First-principles data

crystal, space group, system, method, remark, net moment [μB per atom], expt.
Sn2FeMn5, No. 38, -, r²SCAN, -, 2.66, -
ErNi4Ag, F-43m, -0.5% biaxial strain in the (001) plane, PBEsol, doubtful, 0.60, -
Mn2SmSi2, No. 139, -3% biaxial strain in the (001) plane, r²SCAN, -, 1.98, -
NiIn2Co, No. 123, -, LDA (VWN), -, 0.17, -
AlCoLa2O6, No. 123, "+2% biaxial strain in the (100) plane, other dimensions held", rSCAN, -, 0.20, -
α-Fe, -, -2.4% uniaxial strain along [001], PBE, -, 2.08, unstrained Fe (Im-3m): saturation moment per atom 2.22 μB (magnetization)
Zn6CuO7, No. 44, -, LDA, -, 0.00, -
CrMo2NbN4, No. 10, -, AM05, -, 0.00, -
Y5CoSb3, P63/mcm, -, PBE, -, 0.02, -
tetrataenite (FeNi), -, "+1% biaxial strain in the (001) plane, other dimensions held", r²SCAN, -, 1.78, "unstrained Fe0.5Ni0.5 (alloy, Fm-3m): saturation moment per atom 1.56 μB (single crystal, 300 K, disordered, volume magnetization)"
AlFe2B2 MAB phase, -, -, PBEsol, -, 0.49, "saturation moment per atom 0.5 μB (orthorhombic AlFe2B2 type, powder, SQUID magnetometry)"
Mg7Ti, P-6m2, +0.75% biaxial strain in the (0001) plane, PBE, -, 0.18, -
A-site-ordered perovskite BaLaCo2O6, P4/mmm, +4.5% shear strain between [001] and [110], PBE, doubtful, 0.44, "unstrained Ba0.5La0.5CoO3 (P4/mmm): saturation moment per atom 0.3 μB (5 K, SQUID magnetometry)"
Rb2LiMoF6, Fm-3m, on the lattice of Cs2LiMoF6, HSE06@PBE, -, 0.30, -
La5Ni6Cd11, Cmmm, -, PBE, -, 0.00, -
L10 CoPt, P4/mmm, -, PBEsol, -, 1.14, net moment 1.2 μB/atom